Computed values

Crystal; Symmetry; Case; Method; Calculated bandgap energy [eV]; expt.
GeO; -; sheet; HSE06; 3.33; -
trigonal In₂GaS₃; P-3m1, trigonal; -; PBEsol; 0.00; -
MgSiO3; R3c; -; r2SCAN; 5.90; MgSiO3 (enstatite, Pbca): band gap 8.8 eV (300 K, normal-incidence specular reflectance)
Li2InBiS4; C2/m; -; mBJ; 2.18; -
cubic lanthanum aluminium oxide; Pm-3m, cubic; ε_biax = +2% in the (111) plane; GW (G₀W₀@PBE); 4.65; unstrained LaAlO3 (R-3c): band gap 5.6 eV (single crystal, optical measurement)
orthorhombic Zn₄SeTe₃; Pmm2, orthorhombic; -; HSE06@PBE; 1.97; -
orthorhombic FeCoPtNi; Pmmm, orthorhombic; ε_[010] = +1.5%, uniaxial; PBEsol; 0.00; -
monoclinic In₃GaTe₂Se₂; C2, monoclinic; ε_biax = +0.75% in the (010) plane; LDA; 0.00; -
cubic Sn₂ScTaO₆; Fm-3m, cubic; under 20 GPa; PBEsol; 1.68; -
monoclinic zirconium disulphide (ZrS₂); P2₁/c, monoclinic; -; PBE; 0.57; ZrS2 (1T, P-3m1): band gap 1.68 eV
MnFePd6; P4/mmm; +1.5% biaxial strain in the (001) plane; PBE; 0.00; -
cuprite red copper oxide; -; ε_[111] = -1.5%, uniaxial; HSE06; 2.06; unstrained Cu2O (Pn-3m): band gap 2.1 eV (298 K)
Zr2S3Te; Pmn21; -3% biaxial strain in the (010) plane; SCAN; 0.00; -
tetragonal Mg₂CdZnS₄; I-42m, tetragonal; ε_biax = -2.4% in the (001) plane; HSE06@PBE; 3.30; -
NbTiC2; R-3m; -; LDA; 0.00; -
beta-trisilicon tetranitride; P6₃/m, hexagonal; +2% uniaxial deformation along [0001], cell otherwise fixed; HSE06; 5.36; unstrained Si3N4 (amorphous): band gap 5.0 eV (298 K)